Ti4Mo3Cu (Pmmm); DFT (r2SCAN); volume per atom: 15.4 Å3/atom
orthorhombic Sc2ZrN3 (Immm), uniaxial [010] strain of -1%; DFT (PBEsol); volume per atom: 11.3 Å3/atom
rhombohedral Sn5SSe2Te2 (R3m); DFT-LDA; volume per atom: 26.9 Å3/atom
Sc4AsSb3 (Cmmm); mBEEF; volume per atom: 24.0 Å3/atom
tetragonal Hf5Ta3V4 (I4mm); HSEsol; volume per atom: 17.9 Å3/atom
trigonal Cu2ZrAs2 (P-3m1); hybrid DFT (HSE06); volume per atom: 17.2 Å3/atom
beta-TiCu3, uniaxial [010] strain of -2%; EAM (force field); volume per atom: 13.2 Å3/atom
rhombohedral ScInSSe (R3m); optB88-vdW; volume per atom: 24.7 Å3/atom
ZrLiSi (P-6m2); AM05; volume per atom: 15.7 Å3/atom
tetragonal Cu2GaBO4 (I-4); DFT (r2SCAN); volume per atom: 9.7 Å3/atom
orthorhombic Cs2Ni3Se4 (Fmmm); hybrid DFT (HSE06); volume per atom: 27.8 Å3/atom
monoclinic WAlO4 (C2/m), ε_biax = -0.5% in the (010) plane; hybrid DFT (HSE06); volume per atom: 9.8 Å3/atom [observed: unstrained WAlO4 (C2/m): volume = 9.78 Å³/atom (diffraction)]